Calculated properties

| Formula | Space group | Case | Functional | Remark | Result | lab value |
|---|---|---|---|---|---|---|
| Mg2GeO4 | Fd-3m | interstitial Au | a hydrogen-like model (on r²SCAN's band mass) | a hydrogen-like estimate | defect donor level below the conduction band edge 0.07 eV | - |
| LiAg7Cd4Si4S16 | P1 | - | r²SCANh | - | ρ 4.32 g/cm³; energy relative to competing phases 0 meV/atom | - |
| wurtzite-derived Zn3WN4 | - | - | r2SCAN meta-GGA | - | r2SCAN electronic dielectric constant 6.33 | - |
| Ni5IrGa2 | Pbam | - | r2SCAN meta-GGA | - | average energy of a set of vacancies 1.31 eV | - |
| Cs2AgBiBr6 | Fm-3m | - | r2SCAN meta-GGA | - | electron effective mass for density of states calculations 0.76 m_e; DOS effective mass m_d* for holes 1.10 m_e; average effective mass of holes with the r²SCAN functional 0.41 m_e; minimum energy separation to the next conduction band for states near the CBM 2.01 eV; minimum directional electron effective mass 0.30 m_e; electron effective mass in the heaviest direction 0.30 m_e | - |
| SrZrSe3 | Pnma | - | QSGW | - | QSGW direct band gap 1.08 eV | - |
| AgBiW2O8 | C2/m | - | r²SCAN+rVV10 | - | electron effective mass for density of states calculations 2.46 m_e; DOS effective mass m_d* for holes 6.51 m_e; minimum energy separation to the next conduction band for states near the CBM 0.00 eV; minimum directional electron effective mass 1.27 m_e; electron effective mass in the heaviest direction 3.02 m_e; energy of the lowest opposite-spin conduction state above the conduction band minimum 0.00 eV | - |
| TiMnFe4 | P-3m1 | - | r2SCAN meta-GGA | - | magnetization M 1.94 μB/atom | - |
| Ba3Sc2O6 | I4/mmm | - | r2SCAN meta-GGA | - | ρ 5.39 g/cm³; energy relative to competing phases -11 meV/atom; cohesive energy of the solid 6.15 eV/atom | - |
| (0001) Fe4CoAl2 surface | R-3m | - | r2SCAN meta-GGA | - | E_vac − E_F 4.25 eV | - |
| Al2Se3 | Cc | - | HSE06 hybrid DFT | - | volume per atom 25.4 Å^3/atom | volume 24.63 Å³/atom (diffraction) |
| (010) AgCdInSe3 surface | Cm | - | RPBE | relaxed again to a volume 10% larger than its try's | ΔE_H (RPBE) 0.89 eV | - |
| Th2Ag | I4/mcm | - | r²SCAN+rVV10 | - | formation enthalpy -0.05 eV/atom | - |
| (111) Ag2C3S3 surface | P-1 | - | the study of adsorption in HSE06+D4 (starting from r²SCAN's structures) | at this coverage | ΔE_ads of H (HSE06-D4) -0.31 eV; HSE06+D4 adsorption energy difference ΔE_H* − ΔE_CO* 0.24 eV | - |
| Ca4Cd3Pb | Im-3m | - | r²SCAN+rVV10 | - | volume per atom 27.6 Å^3/atom | - |
| TiCo4Be3 | P4/mmm | - | the RPA on formation and cohesion (on r²SCAN's orbitals) | from hcp Ti and ferromagnetic hcp Co | RPA energy of formation ΔE_f -0.30 eV/atom | - |